Calculations on SrAgSn [Imm2] with DFT (r2SCAN) yield a computed E_g of 0.00 eV.
With DSH, we obtain for Ba3B2Ti3O12 [P-62m] a computed E_g of 5.09 eV.
With DFT (r2SCAN), we obtain for MoPd5 [P-62m] a phonon-limited basal-plane resistivity at room temperature of 48.06 uOhm cm, a phonon-limited resistivity along the c axis at room temperature of 44.32 uOhm cm, an EPC constant λ of 0.390 and an electron MFP at room temperature of 3.203 nm.
Calculations on Sc2HfIr2 [P-3m1] (under uniaxial strain of +2.25% in the [11-20] direction) with HSE12s yield a computed E_g of 0.00 eV.
With DFT (PBEsol), we obtain for PbSn4SeTe4 [I4/mmm] a Hill-averaged shear modulus G_H of 28.53 GPa, a Young's modulus (Voigt–Reuss–Hill average) of 71.39 GPa, a C11 of 83.98 GPa, a C12 of 54.40 GPa, a C13 of 4.45 GPa and a C33 of 135.9 GPa.
Calculations on FeGa2Si [P63/mmc] (-2.4% biaxial strain in the (0001) plane) with HISS yield a computed E_g of 0.00 eV.
When PbBr2 (Pnma) at ambient pressure is measured, the optical gap is 3.97 eV (8 K, polarized reflectance). With hybrid DFT (HSE06), we obtain for orthorhombic PbBr2 (under an applied pressure of 6 GPa) a computed E_g of 3.93 eV.
With MACE-MPA-0 (machine-learned potential), we obtain for CaScAs [P4/nmm] a B_0 of 55 GPa.